DFT results

crystal, space group, system, theory, remark, result, experiment
CrTaO3F2, "Cmcm, no. 63", -, r2SCAN meta-GGA, -, largest spin moment on one atom 2.850 μB, -
Co3Pd, "P-6m2, no. 187", -, GGA-PBE, -, density 9.666 g/cm³; mean distance to the nearest neighbour 2.493 Å; lattice constant a 2.606 Å; lattice constant c 8.273 Å; mean distance from the Pd site to its 12 nearest neighbours 2.634 Å, -
CdCoO2, "P4/mmm, no. 123", -, revTPSS, not the ground state, net moment 0.8 μB/atom, -
Hf2Ni3Si4, "Cmce, no. 64", +2% biaxial strain parallel to (001), GGA-PBEsol, -, volume 13 Å³/atom, -
AuZn3, "Pm-3m, no. 221", -, r2SCAN meta-GGA, -, volume 15 Å³/atom, AuZn3 (Pm-3n): volume 15.43 Å³/atom (diffraction)
AuIn3, "I4/mmm, no. 139", -, r2SCAN+rVV10, doubtful: it includes the strain energy of another functional's geometry, energy of formation 0.0 eV/atom, -
α-cristobalite-like CO2, -, -, GGA-PBEsol, -, volume 8 Å³/atom, "CO2 (Pa-3): volume 14.82 Å³/atom (150 K, diffraction)"
ordered Mg0.5Zn0.5O, "P3m1, no. 156", -, MACE-MPA-0+D3(BJ) (machine-learned potential), -, energy of formation -2.2 eV/atom, -
rutile (TiO2), -, +1.5% shear deformation between [100] and [001], GGA-PBEsol, doubtful, static permittivity 528, "unstrained TiO2 (rutile, P42/mnm): static permittivity 100 (static)"
Sr2HfSnO6, "I4/m, no. 87", -, GGA-PBEsol, doubtful: it includes the strain energy of another functional's geometry, energy of formation -2.9 eV/atom, -
TaNb3As2Bi2, "Pmm2, no. 25", "under uniaxial strain of +4.5% in the [001] direction, other dimensions fixed", WC, -, "energy relative to the unstrained cell 22.00 meV/atom; uniaxial stress, positive in tension 7.303 GPa", -
HfTaTi2Si4, Pmmm, -, GGA-PBE, doubtful: it includes the strain energy of another functional's geometry, energy of formation -0.4 eV/atom, -